Computed values

Within r2SCAN, Sn3PbSe4 (Pm-3m) is found to have a polycrystalline longitudinal sound velocity of 3.787 km/s, a shear sound speed (polycrystalline) of 2.148 km/s and a ΘD (elastic) of 234.8 K.
Within r2SCAN, a sulfur atom occupying a phosphorus lattice site (SP) (site 1 of 3) in GaAl5P3As3 (P3m1) (1 in 9) is found to have a calculated largest energy gap near the Fermi level of 1.303 eV and a calculated electronic gap between occupied and empty levels of 0.000 eV.
Within r2SCAN, a neutral zinc vacancy (VZn) in KZnBi (P4/nmm) (24-atom cell) is found to have a calculated electronic gap between occupied and empty levels of 0.000 eV.
the (110) Sc2YN3 surface (I4/mmm) (4.6 Å film) was studied in PBEsol, where its mean NN distance equals 2.155 Å, its slab thickness d between the centres of the outermost atoms equals 2.433 Å and its shortest interatomic distance d_min equals 2.081 Å.
Within PW91, the (11-20) MgZnO2 surface (P3m1) (9.9 Å film) is found to have a calculated Eg^dir of 2.123 eV. In experiments on MgZnO2 (alloy, P63mc), the band gap is 4.5 eV (film).
Within LDA, a neutral gallium vacancy (VGa) (site 3 of 3) in InGa3TeSe3 (P3m1) (under +2% of biaxial strain in the (0001) plane (on the ordered crystal's own axes), 32-atom cell, from the pure elements) (remark: doubtful: it includes the strain energy of another functional's geometry) is found to have a defect formation energy of 2.7 eV.
Within r2SCAN, a neutral molybdenum vacancy (VMo) in NbMoCr2Al2C2 (P3m1) (32-atom cell) (remark: doubtful: the average over energy may be far from the value at the Fermi level itself, and can even change the other way) is found to have an average DOS within approximately ±0.4 eV of the Fermi level of 0.533 states/eV per atom.
SiO2 (silica) (P6222) was studied in PBE, where its calculated E_gap equals 5.8 eV. As measured, SiO2 (quartz, P3121) has a band gap of 9.0 eV (approximate).
Within PBE, Ga substituting for Fe in a sheet of FeI2 (under +0.5% of biaxial strain in its plane, 14.3% Ga) (remark: not the ground state) is found to have a vertical distance between the top and bottom atoms of 3.443 Å, an average nearest-neighbor distance at the 6-coordinate dopant site of 2.853 Å and a relative change in area per atom of 0.000 %.
Within PW91, the (110) surface of zinc-blende GaP (F-43m) (11.5 Å film) is found to have an IP of 5.4 eV. When the (110) surface of GaP (F-43m) is measured, the ionisation energy is 6.01 eV ((110) face).
Within r2SCAN+D3(BJ), a neutral sulfur vacancy (VS) (site 2 of 6) in Sb4S3Se3 (Pm) (40-atom cell) is found to have an average outward displacement of the defect's nearest neighbors of -0.204 Å and a maximum host-atom displacement of 0.648 Å.
Within PBEsol, AlB3P2Sb2 (Cmm2) is found to have an average DOS within approximately ±0.4 eV of the Fermi level of 0.078 states/eV per atom.
Within PBEsol, Na2LiN3O6 (Imm2) (remark: doubtful) is found to have a hole effective mass mh* harmonically averaged over directions of 4.369 mₑ.
the (11-20) hexagonal zinc telluride surface (P63mc) (4.4 Å film) was studied in PBEsol, where its CBM depth below vacuum equals 3.0 eV. Experiment gives ZnTe (F-43m) an electron affinity of 3.53 eV.
Within PBEsol, Li3Al2GaO6 (C2/m) is found to have an average distance d_avg from Ga to the 6 nearest atoms of 2.018 Å and an average distance d_avg from Al to the 6 nearest atoms of 1.969 Å.
the (010) InGaAlAs3 surface (Imm2) (4.1 Å film) was studied in PBEsol, where its IP equals 5.2 eV.